Computed values

Task: estimate the HSE06 result for K2Nb3Tc3Te6 (space group P-6, no. 174).
Answer: calculated lowest direct bandgap 1.05 eV

Task: estimate the PBE result for Ba4Fe3ZrO12 (space group Im-3).
Answer: total magnetic moment per atom 0.60 μB per atom

Q: What does r2SCAN+rVV10 give for Eu2O2S (space group P-3m1)?
A: The max. atomic moment is 6.01 μB, the Js is 1.61 T, the abs((N_↑ − N_↓)/(N_↑ + N_↓)) at EF is 100 % and the FM stabilisation energy against the most favourable competing order is 9 meV per magnetic atom.

Q: What does r2SCAN+U+rVV10 give for TlNiCl3 (space group Pnma, no. 62)?
A: The max. atomic moment is 1.68 μB, the Js is 0.00 T and the FM stabilisation energy against the most favourable competing order is -1 meV per magnetic atom.

Q: What does r²SCAN give for Na3AlP2 (space group Ibam, no. 72)?
A: The atomic volume is 22.3 Å³/atom.
When it is measured, the volume is 22.63 Å³/atom (diffraction).

Task: estimate the PBE result for LaPS (space group Pnma, no. 62).
Answer: E_form -1.62 eV/atom

Q: What does HSE06 give for Cu2TeCl6 (space group R-3, no. 148)?
A: The calculated lowest direct bandgap is 2.79 eV.

Task: estimate the optB86b-vdW result for InIBr2 (space group C2/m).
Answer: calculated electronic band gap 2.04 eV

Q: What does r2SCAN+U give for MnO3 (space group P4/mmm)?
A: The shear modulus is 41 GPa and the tensile modulus is 112 GPa.

Q: What does r2SCAN+U fit to orders give for Fe2OF4 (space group C2/m, no. 12)?
A: The Curie-Weiss temperature from energy mapping is -912 K.

Q: What does r²SCAN give for BaHgZn (space group P63/mmc) (no spin)?
A: The atomic volume is 30.2 Å³/atom.

Q: What does r2SCAN+rVV10 give for Bi2Th3Te5 (space group I-43m)?
A: The mass density is 8.71 g/cm³, the energy relative to competing phases is 309 meV/atom, the cohesion energy is 4.54 eV/atom and the density of states at the Fermi energy is 0.91 per eV per atom.

Q: What does r2SCAN+rVV10 give for BaHfBr6 (space group P-1, no. 2)?
A: The calculated lowest direct bandgap is 2.94 eV.

Q: What does PBEsol give for Sm2Mg3In (space group R-3m, no. 166)?
A: The f-electron excitation energy to the unoccupied bands in the Hubbard-I approximation is 5.4 eV.

Task: estimate the r²SCAN result for Zr2Mn3Ni (space group R-3m).
Answer: total magnetic moment per atom 1.23 μB per atom

Q: What does r2SCAN+U+rVV10 give for NaMn2O3(OH) (space group P-1, no. 2)?
A: The max. atomic moment is 3.29 μB, the Js is 0.00 T and the FM stabilisation energy against the most favourable competing order is -48.9 meV per magnetic atom.

Task: estimate the r²SCAN result for La6Mn4P4O7 (space group Pccm, no. 49).
Answer: max. atomic moment 3.77 μB and Js 0.00 T

Task: estimate the PBE result for Rb2HgO2 (space group I4/mmm, no. 139).
Answer: total magnetic moment per atom 0.00 μB per atom

Task: estimate the r²SCAN result for USi (space group Imma).
Answer: total magnetic moment per atom 0.00 μB per atom

Q: What does r²SCAN give for CsFe(CO3)2 (space group R-3, no. 148)?
A: The E_form is -1.65 eV/atom.

Task: estimate the r²SCAN result for RbLaEuF6 (space group P-6, no. 174) (remark: the magnetic order is undecided).
Answer: total magnetic moment per atom 0.78 μB per atom

Q: What does r2SCAN+rVV10 give for CuFeOF3 (space group P-1, no. 2)?
A: The calculated lowest direct bandgap is 1.30 eV.

Task: estimate the r2SCAN+rVV10 result for PbCdSe2 (space group R-3m).
Answer: atomic volume 25.7 Å³/atom

Task: estimate the r2SCAN+rVV10 result for Na5AuBi2 (space group Pmm2, no. 25).
Answer: total magnetic moment per atom 0.00 μB per atom